rhombohedral YAuTe₂ (R3̄m, rhombohedral) by DFT (PBEsol) (remark: without LO-TO splitting) → highest Γ-point phonon frequency 215 cm^-1
tetragonal PbTe₂ (I4/mcm, tetragonal), strained +2.25% in shear between [110] and [001] by DFT (r2SCAN) (remark: without LO-TO splitting) → highest Γ-point phonon frequency 180 cm^-1
CaInGeH (P3m1) by hybrid DFT (HSE06) (remark: without LO-TO splitting) → highest Γ-point phonon frequency 1171 cm^-1
monoclinic Sr₄Mg₂BiAsSb₂ (Pm, monoclinic), in the Ba₄Mg₂BiAsSb₂ lattice by PET-MAD-S 1.6 (machine-learned potential) (remark: without LO-TO splitting) → highest Γ-point phonon frequency 260 cm^-1
Ru2Co2PtNi (P4/mmm) by DFT (PBEsol) (remark: without LO-TO splitting) → highest Γ-point phonon frequency 235 cm^-1
hexagonal NbWIr₆ (P6̄m2, hexagonal) by PET-OMat-S (machine-learned potential) (remark: without LO-TO splitting) → highest Γ-point phonon frequency 215 cm^-1
Cu2ZnSnS4 (I-4), +2% uniaxial strain along [001] by SevenNet-l3i5 (machine-learned potential) (remark: without LO-TO splitting) → highest Γ-point phonon frequency 314 cm^-1; vs measured: unstrained Cu2ZnSnS4 (I-4): highest zone-centre phonon = 352 cm⁻¹ (single crystal, polarised Raman scattering)
gamma TiAl by hybrid DFT (HSE06) (remark: without LO-TO splitting) → highest Γ-point phonon frequency 298 cm^-1
tetragonal Cs₃Ag₂Br (P4/mmm, tetragonal), in the Cs₃Ag₂I lattice by SevenNet-l3i5 (machine-learned potential) (remark: without LO-TO splitting) → highest Γ-point phonon frequency 72 cm^-1
tetragonal ZnInAlS₄ (I4̄, tetragonal) by DFT (r2SCAN) (remark: without LO-TO splitting) → highest Γ-point phonon frequency 440 cm^-1
MoTiAl2 (P4/mmm) by hybrid DFT (HSE06) (remark: doubtful: differences from other cells or methods may come from unequal k-meshes, smearings or other settings; without LO-TO splitting) → highest Γ-point phonon frequency 360 cm^-1
LaRu2GeP (I4mm) by hybrid DFT (HSE06) (remark: without LO-TO splitting) → highest Γ-point phonon frequency 364 cm^-1
tetragonal AuGaSe₂ (P4₂/m, tetragonal), biaxial ε_∥ = +1%, (110) plane by PET-OMat-S (machine-learned potential) (remark: without LO-TO splitting) → highest Γ-point phonon frequency 268 cm^-1
TeO3 (R-3c), +3% uniaxial strain along [0001] by DFT (r2SCAN) (remark: without LO-TO splitting) → highest Γ-point phonon frequency 838 cm^-1
D03 Mg₃La by DFT (PBEsol) (remark: without LO-TO splitting) → highest Γ-point phonon frequency 230 cm^-1
tetragonal CsCuC₂ (P4/mmm, tetragonal) by vdW-DF3-opt2 (remark: without LO-TO splitting) → highest Γ-point phonon frequency 1961 cm^-1; vs measured: CsCuC2 (P42/mmc): highest zone-centre phonon = 1945 cm⁻¹ (powder, Raman)